Simulation summary

Mg2PtO4 in No. 65 was studied in RPA@r²SCAN, where its heat of formation equals -2.00 eV per atom.

Within DFT (r2SCAN), Mg2TiO4 in Imma is found to have a heat of formation of -3.19 eV per atom. In the lab, Mg2TiO4 (alloy, Fd-3m) shows a formation enthalpy of -2163 kJ/mol (298 K, quoted from thermochemical tables).

Within optB86b-vdW, Pt2CoAl2 in No. 139 (remark: doubtful: it includes the strain energy of another functional's geometry) is found to have a heat of formation of -0.55 eV per atom.

Within hybrid DFT (HSE06), Ca2WTiO6 in C2/m is found to have a heat of formation of -2.76 eV per atom.

Within SevenNet-0 (machine-learned potential), K7Ag5Sb4O16 in No. 3 is found to have a heat of formation of -1.26 eV per atom.

Within PET-OMAD-S (machine-learned potential), Li2AlGaSe2Te2 in No. 1 is found to have a heat of formation of -0.73 eV per atom.

TeSe in No. 216 was studied in AM05, where its heat of formation equals 0.46 eV per atom.

Sc3P2Bi in No. 194 was studied in DFT (r2SCAN), where its heat of formation equals -1.41 eV per atom.

Within hybrid DFT (HSE06), Nb4MnCrB4 in P4/m is found to have a heat of formation of -0.54 eV per atom.

Within DFT (PBEsol), Hf2Zr2TiO10 in No. 160 is found to have a heat of formation of -3.43 eV per atom.

WMoNi2 in P4/mmm was studied in hybrid DFT (HSE06) (remark: doubtful: it includes the strain energy of another functional's geometry), where its heat of formation equals 0.20 eV per atom.

Y3AgO in No. 127 was studied in DFT (r2SCAN), where its heat of formation equals -1.37 eV per atom.

InSeF in No. 12 was studied in HSE06+D3(BJ) (remark: doubtful: it includes the strain energy of another functional's geometry), where its heat of formation equals -1.48 eV per atom.

Ba6AlSbAs in No. 174 was studied in DFT (r2SCAN), where its heat of formation equals -0.76 eV per atom.

SrCuTeF in P4/nmm was studied in r²SCAN+D3(BJ), where its heat of formation equals -2.14 eV per atom.

Within hybrid DFT (HSE06), Ru4NiPt3Al8 in I4/mmm (remark: doubtful: it includes the strain energy of another functional's geometry) is found to have a heat of formation of -1.10 eV per atom.

Within SevenNet-0 (machine-learned potential), Zr4TiSe5 in No. 12 is found to have a heat of formation of -1.11 eV per atom.

Within SevenNet-l3i5 (machine-learned potential), Zr6NiGa2 in No. 189 is found to have a heat of formation of -0.42 eV per atom.

CH6F6N3P in No. 166 was studied in r²SCAN+D3(BJ), where its heat of formation equals -1.47 eV per atom.

Within hybrid DFT (HSE06), LaAu4Al3 in No. 123 is found to have a heat of formation of -0.57 eV per atom.

Within r²SCAN+D3(BJ), HgCl2 in Pnma is found to have a heat of formation of -0.80 eV per atom. Experiment gives it a formation enthalpy of -230.1 kJ/mol (orthorhombic, 298 K).

Within OFR2, TiVGe in No. 139 (remark: doubtful: it includes the strain energy of another functional's geometry) is found to have a heat of formation of -0.60 eV per atom.

Within SevenNet-0 (machine-learned potential), Si7C in No. 6 is found to have a heat of formation of 0.19 eV per atom.

Within DFT (PBEsol), Fe4Co2PdNi in Amm2 is found to have a heat of formation of 0.07 eV per atom.